DFT results

## BaSr3AsSbBr2 in Pm
GGA-PBEsol results
VRH shear modulus G: 14.20 GPa
Young's modulus (Voigt–Reuss–Hill average): 36.07 GPa
frequency of the highest optical mode at Γ in the computed cell: 153.3 cm^-1
ΔH_mix relative to Sr4AsSbBr2 (P2/m) and Ba4AsSbBr2 (P2/m): 0.117 meV atom⁻¹
Poisson's ratio (Hill): 0.270
v_L (polycrystal): 3.171 km/s

## WNbMo6 in Amm2
PET-OMAD-S (machine-learned potential) results
VRH shear modulus G: 91.32 GPa
Young's modulus (Voigt–Reuss–Hill average): 244.4 GPa
Poisson's ratio (Hill): 0.338
v_L (polycrystal): 5.739 km/s
polycrystalline transverse sound velocity: 2.838 km/s
elastic Debye temperature θ_D: 379.6 K

## MgHg2Zn5Se8 in P3m1
GGA-PBEsol results
VRH shear modulus G: 21.38 GPa
Young's modulus (Voigt–Reuss–Hill average): 57.07 GPa
c11: 85.71 GPa
c12: 44.51 GPa
c13: 38.64 GPa

## BaMgLa2O5 in Immm
MACE-MPA-0 (machine-learned potential) results
VRH shear modulus G: 51.37 GPa
Young's modulus (Voigt–Reuss–Hill average): 133.5 GPa
Poisson's ratio (Hill): 0.299
v_L (polycrystal): 5.441 km/s
polycrystalline transverse sound velocity: 2.913 km/s
elastic Debye temperature θ_D: 385.8 K

## Ta6CN5 in Amm2
PET-MAD-S 1.6 (machine-learned potential) results
VRH shear modulus G: 165.5 GPa
Young's modulus (Voigt–Reuss–Hill average): 412.6 GPa
Poisson's ratio (Hill): 0.247
v_L (polycrystal): 5.935 km/s
polycrystalline transverse sound velocity: 3.441 km/s
elastic Debye temperature θ_D: 502.8 K

## CaMgS2 in P4/mmm
PET-OMAD-S (machine-learned potential) results
VRH shear modulus G: 44.17 GPa
Young's modulus (Voigt–Reuss–Hill average): 108.5 GPa
c11: 123.7 GPa
c12: 47.05 GPa
c13: 29.16 GPa
c33: 141.9 GPa

## Ga3Al3As4Sb2 in Cm
PET-OMat-S (machine-learned potential) results
VRH shear modulus G: 33.47 GPa
Young's modulus (Voigt–Reuss–Hill average): 83.40 GPa
frequency of the highest optical mode at Γ in the computed cell: 347.8 cm^-1
Poisson's ratio (Hill): 0.246
Vickers hardness H_V from an empirical formula: 5.054 GPa
v_L (polycrystal): 4.713 km/s

## WMn2Si in Fm-3m
PET-OMAD-S (machine-learned potential) results
VRH shear modulus G: 117.2 GPa
Young's modulus (Voigt–Reuss–Hill average): 307.5 GPa
c11: 418.6 GPa
c12: 200.1 GPa
c44: 122.7 GPa
Poisson's ratio (Hill): 0.312

## LT-TiPtGe
GGA-PBEsol results
VRH shear modulus G: 64.66 GPa
Young's modulus (Voigt–Reuss–Hill average): 172.0 GPa
c11: 224.9 GPa
c12: 139.9 GPa
c44: 85.72 GPa
Poisson's ratio (Hill): 0.330

## MgPbPAs in I212121
PET-MAD-S 1.6 (machine-learned potential) results
VRH shear modulus G: 21.11 GPa
Young's modulus (Voigt–Reuss–Hill average): 55.62 GPa
Poisson's ratio (Hill): 0.317
v_L (polycrystal): 3.962 km/s
polycrystalline transverse sound velocity: 2.050 km/s
elastic Debye temperature θ_D: 225.3 K

## ZnSnS2 in Pmc21
r2SCAN+rVV10 results
VRH shear modulus G: 12.62 GPa
Young's modulus (Voigt–Reuss–Hill average): 31.39 GPa
frequency of the highest optical mode at Γ in the computed cell: 358.4 cm^-1
Poisson's ratio (Hill): 0.243

## LiAuP2 in C2/m
SevenNet-0 (machine-learned potential) results
VRH shear modulus G: 12.56 GPa
Young's modulus (Voigt–Reuss–Hill average): 33.15 GPa
Poisson's ratio (Hill): 0.320
v_L (polycrystal): 2.973 km/s
polycrystalline transverse sound velocity: 1.531 km/s
elastic Debye temperature θ_D: 186.2 K

## ZrTaNbSi6 in P2
PET-OMAD-S (machine-learned potential) results
VRH shear modulus G: 108.3 GPa
Young's modulus (Voigt–Reuss–Hill average): 262.9 GPa
Poisson's ratio (Hill): 0.214
v_L (polycrystal): 6.716 km/s
polycrystalline transverse sound velocity: 4.052 km/s
elastic Debye temperature θ_D: 541.7 K

## In2Ga2Al3P7 in R3m
PET-OMat-S (machine-learned potential) results
VRH shear modulus G: 41.44 GPa
Young's modulus (Voigt–Reuss–Hill average): 104.4 GPa
c11: 132.8 GPa
c12: 44.15 GPa
c13: 37.13 GPa
c33: 151.0 GPa

## ZnCAs2 in R-3m
PET-MAD-S 1.6 (machine-learned potential) results
VRH shear modulus G: 16.02 GPa
Young's modulus (Voigt–Reuss–Hill average): 43.03 GPa
c11: 51.67 GPa
c12: 24.40 GPa
c13: 34.52 GPa
c33: 189.1 GPa

## BaCuZn3 in I4mm
PET-OMAD-S (machine-learned potential) results
remark: doubtful: it relaxed to a cell whose proportions differ from the given one's by over 8%
VRH shear modulus G: 12.09 GPa
Young's modulus (Voigt–Reuss–Hill average): 33.61 GPa
c11: 80.92 GPa
c12: 21.36 GPa
c13: 48.62 GPa
c33: 59.35 GPa

## KAlS2 in I-4m2
MACE-MPA-0 (machine-learned potential) results
VRH shear modulus G: 20.93 GPa
Young's modulus (Voigt–Reuss–Hill average): 53.53 GPa
c11: 102.7 GPa
c12: 6.20 GPa
c13: 18.14 GPa
c33: 74.03 GPa

## Sc3AgGa2 in P4/mmm
PET-OMAD-S (machine-learned potential) results
VRH shear modulus G: 31.25 GPa
Young's modulus (Voigt–Reuss–Hill average): 83.19 GPa
c11: 103.4 GPa
c12: 64.35 GPa
c13: 78.05 GPa
c33: 91.07 GPa

## Ga4N3P in Cm
PET-OMAD-S (machine-learned potential) results
VRH shear modulus G: 66.95 GPa
Young's modulus (Voigt–Reuss–Hill average): 172.9 GPa
Poisson's ratio (Hill): 0.291
Vickers hardness H_V from an empirical formula: 10.11 GPa
v_L (polycrystal): 6.446 km/s
polycrystalline transverse sound velocity: 3.499 km/s

## Zr2Ni2Ga in Cmmm
SevenNet-l3i5 (machine-learned potential) results
VRH shear modulus G: 24.54 GPa
Young's modulus (Voigt–Reuss–Hill average): 68.88 GPa
Poisson's ratio (Hill): 0.404
v_L (polycrystal): 4.483 km/s
polycrystalline transverse sound velocity: 1.803 km/s
elastic Debye temperature θ_D: 240.0 K

## CsCl-type YZn
PET-OMAD-S (machine-learned potential) results
VRH shear modulus G: 30.30 GPa
Young's modulus (Voigt–Reuss–Hill average): 77.68 GPa
c11: 83.12 GPa
c12: 47.38 GPa
c44: 43.17 GPa
Poisson's ratio (Hill): 0.282
measured: C11 = 94 GPa, C12 = 46.5 GPa (single crystal, single-crystal measurement), C44 = 47.3 GPa (single crystal, single-crystal measurement)

## Ba2GeO4 in Ama2
rigid-ion Morse (force field) results
VRH shear modulus G: 17.88 GPa
Young's modulus (Voigt–Reuss–Hill average): 48.12 GPa
Poisson's ratio (Hill): 0.345
v_L (polycrystal): 3.806 km/s
polycrystalline transverse sound velocity: 1.849 km/s
elastic Debye temperature θ_D: 233.3 K

## Cu2ZnCl4 in P-42m
GFN1-xTB (tight binding) results
VRH shear modulus G: 8.26 GPa
Young's modulus (Voigt–Reuss–Hill average): 22.31 GPa
c11: 29.59 GPa
c12: 19.13 GPa
c13: 22.71 GPa
c33: 38.33 GPa

## Na3AuTe2 in R-3c
PET-OMat-S (machine-learned potential) results
VRH shear modulus G: 8.34 GPa
Young's modulus (Voigt–Reuss–Hill average): 21.78 GPa
c11: 27.83 GPa
c12: 13.27 GPa
c13: 9.07 GPa
c33: 54.18 GPa